Within GGA-PBE, the (110) facet of Mg₂CdZnO₄ [P4mm] (4.4 Å thick film) is found to have an electron affinity of 3.74 eV.
Within DFT-LDA, the (001) facet of Sc₂AlN₃ [Cmcm] (4.3 Å thick film) is found to have a mean nearest-neighbour distance of 2.033 angstrom, a height difference between the highest and lowest nuclei in the film of 2.261 angstrom and a minimum interatomic distance of 1.966 angstrom.
A neutral Sb vacancy (next to 4 In) in ordered In₀.₅Ga₀.₅Sb [P-4m2] (vs. pure elements, 24 atoms/cell) was studied in r²SCAN (remark: doubtful: it includes the strain energy of another functional's geometry), where its energy of formation equals 2.53 eV.
Neutral antisite Al on the Ga sublattice in Ga₂AlAs₃ [Imm2] (30 atoms per supercell) was studied in GGA-PBEsol, where its average outward displacement of the defect's nearest neighbors equals -0.005 angstrom and its displacement d_max of the most displaced host atom equals 0.006 angstrom.
Within DFT-LDA, TiMoN₂ [P3m1] (remark: doubtful: the average over energy may be far from the value at the Fermi level itself, and can even change the other way) is found to have a density of states N(E) averaged over approximately EF ± 0.4 eV of 0.507 states/eV per atom.
TiGeSi [P2] was studied in DFT-LDA, where its density of states N(E) averaged over approximately EF ± 0.4 eV equals 0.381 states/eV per atom.
The (010) surface of Fe3Co [Cmmm] (4.0 Å film) was studied in GGA-PBEsol, where its electron work function equals 4.87 eV.
Within GGA-PBE, C₃Si [R3m] is found to have a lattice parameter a of 2.839 angstrom, a length of lattice vector c of 14.08 angstrom, a ρ of 3.250 g/cc, a mean nearest-neighbour distance of 1.649 angstrom and a minimum interatomic distance of 1.540 angstrom.
Neutral antisite Te on the W sublattice (next to 6 Se) in Ta₂W₂Se₅Te₃ [P3m1] (36 atoms per supercell) was studied in PBE+D3(BJ), where its average outward displacement of the defect's nearest neighbors equals 0.216 angstrom and its displacement d_max of the most displaced host atom equals 0.290 angstrom.
A neutral Cu interstitial in Mg3ICl5 [P31m] (27-atom cell) was studied in DFT-LDA, where its total magnetic moment per cell equals 0.998 Bohr magnetons and its largest atomic spin magnetic moment equals 0.220 Bohr magnetons.
Within HSE06@PBE, the (10-11) facet of CaCd₂Sb₂ [P-3m1] (7.1 Å thick film) is found to have an electron affinity of 3.37 eV.
Within WC, the (010) facet of cobalt monoboride [Pnma] (4.6 Å thick film) (remark: doubtful) is found to have a density of states N(E) averaged over approximately EF ± 0.2 eV of 0.435 states/eV per atom.
Within HSE06@PBE, the (100) surface of ZrHfO4 [I-4m2] (4.0 Å film) is found to have an electron affinity of 2.28 eV.
The (111) facet of NbCd₃ [Pm-3m] (12.2 Å thick film) was studied in PET-OMat-S (machine-learned potential), where its surface energy equals 1.25 J m⁻².
AgPAsI [Pmm2] was studied in DFT-LDA (remark: doubtful: it includes the strain energy of another functional's geometry), where its formation enthalpy equals 0.20 eV atom⁻¹.
CsRbPb2Cl3IBr2 [Pmm2] was studied in GGA-PBEsol, where its mean nearest-neighbour (NN) distance of rubidium for a coordination number of 10 equals 3.985 angstrom.
Within r²SCAN, the (110) facet of NiCuZn₂ [Pmmm] (10.4 Å thick film) is found to have an electron work function of 4.80 eV.
The (11-20) facet of GaBP₂ [R3m] (7.1 Å thick film) was studied in LAK, where its ionisation energy equals 5.70 eV.
Within WC, a neutral Ta vacancy in TaWMoN₃ [Pmn2₁] (24 atoms per supercell) is found to have a density of states N(E) averaged over approximately EF ± 0.4 eV of 0.339 states/eV per atom.
ordered Si₀.₅Ge₀.₅ [Cm] was studied in HSE, where its calculated largest energy gap near the Fermi level equals 1.188 eV and its calculated energy separation between the highest filled and lowest empty states equals 1.188 eV. In experiments on Si0.5Ge0.5 (alloy, amorphous), the optical gap is 1.45 eV (film, hydrogenated a-Si,Ge:H, about 50 at.% Ge, glow discharge, Tauc plot).
Sr₂Pt₂Cd [Immm] was studied in GGA-PBE, where its average volume per atom equals 25.8 Å³ per atom. Experimentally, it has a volume of 24.86 Å³/atom (293 K, diffraction).
Within GGA-PBEsol, an In substitutional on Zn (6-fold site) in Zn₂Sn₃O₈ [P6₃mc] (sublattice concentration 1/4) is found to have a lattice parameter a of 6.319 angstrom, a length of lattice vector c of 9.539 angstrom, a mean dopant-site bond length (CN = 6) of 2.206 angstrom and a ΔV_atom/V_atom of 4.207 %.
Si₃Ge₂Sn [P3m1] was studied in GGA-PBEsol, where its bulk modulus B equals 72 GPa.
Neutral antisite Ge on the Si sublattice (next to 2 Ge and 2 Sn) in SnGeSi₄ [P2₁] (vs. pure elements, 24 atoms/cell) was studied in r²SCAN, where its energy of formation equals -0.08 eV.